Within SCAN, Na4GaI5 (space group I4/m) is found to have a theoretical bandgap of 3.0 eV. RbK2InCl4 (space group P2/m) (under biaxial strain of +1.5% in the (001) plane, other dimensions fixed) was studied in MVS, where its theoretical bandgap equals 3.8 eV. Within DFT-r2SCAN, Cs2KAsF6 (space group Fm-3m) is found to have a theoretical bandgap of 5.1 eV. BiAlSb2S6 (space group R3m) was studied in r2SCAN+D3(BJ)-ATM, where its theoretical bandgap equals 1.0 eV. Within AM05, cubic spinel ZnGa2O4 is found to have a theoretical bandgap of 2.6 eV. Within DFT-HSE06, ordered Mg0.25Cd0.75Se0.5Te0.5 (space group P3m1) (pressure: 8 GPa) is found to have a theoretical bandgap of 1.6 eV. Within DD-RSH-CAM, AlVO4 (space group F-43m) (under biaxial strain of -2% in the (001) plane) is found to have a theoretical bandgap of 8.2 eV. TaCo2Sb2 (space group P-3m1) was studied in DFT-HSE06, where its theoretical bandgap equals 0.0 eV. CoAsTe (space group Pmn2_1) was studied in SG4, where its theoretical bandgap equals 0.0 eV. Within evGW0@r2SCAN, ordered Mg0.25Zn0.75S0.5Te0.5 (space group C2) (ε_[100] = -1.6%, uniaxial) is found to have a theoretical bandgap of 3.0 eV. Within HSE06+D3(BJ), ZrSn2S2Se4 (space group P3m1) (ε_[0001] = -2.4%, uniaxial) is found to have a theoretical bandgap of 1.0 eV. Within SOGGA, LaN (space group I-43m) (on the lattice of LaO) is found to have a theoretical bandgap of 0.6 eV. Within DD-r2SCANH, ordered In0.25Al0.75As (space group P-43m) (ε_[001] = -1.6%, uniaxial) is found to have a theoretical bandgap of 2.1 eV. 4Hb-TaS2 (under biaxial strain of -1% in the (0001) plane) was studied in HSE06+D3(BJ), where its theoretical bandgap equals 0.0 eV. Sn3HgSeTe3 (space group Amm2) was studied in DFT-HSE06, where its theoretical bandgap equals 0.0 eV. Within DFT-HSE06, Sc4Zr2Bi2ON (space group I4/mmm) is found to have a theoretical bandgap of 0.0 eV. Within ωB97X, ordered Sn0.25Si0.375Ge0.375 (space group Pm) (remark: doubtful) is found to have a theoretical bandgap of 5.0 eV. OsPdAs (space group F-43m) was studied in DFT-PBEsol, where its theoretical bandgap equals 0.0 eV. Within HSE06+D3(BJ), Pt3TeS3Se2 (space group Cm) is found to have a theoretical bandgap of 0.0 eV. Within DFT (LDA), alpha-PbO (space group P4/nmm) is found to have a theoretical bandgap of 1.1 eV. Experimentally, PbO (P4/nmm) has a band gap of 1.9 eV (tetragonal alpha-PbO, optical measurement). Within DFT-r2SCAN, La2Y2O4TeSe (space group Amm2) is found to have a theoretical bandgap of 2.5 eV. ordered Cd0.5Zn0.5S (space group I-42d) (lattice fixed to that of MgZnS2) was studied in DFT-HSE06, where its theoretical bandgap equals 2.8 eV. Within DFT-HSE06, ordered MgCuAs0.25P0.75 (space group I4mm) is found to have a theoretical bandgap of 0.5 eV. KAuH2 (space group R-3m) was studied in DFT (LDA) (remark: doubtful: it relaxed to a cell whose proportions differ from the given one's by over 8%), where its theoretical bandgap equals 2.6 eV.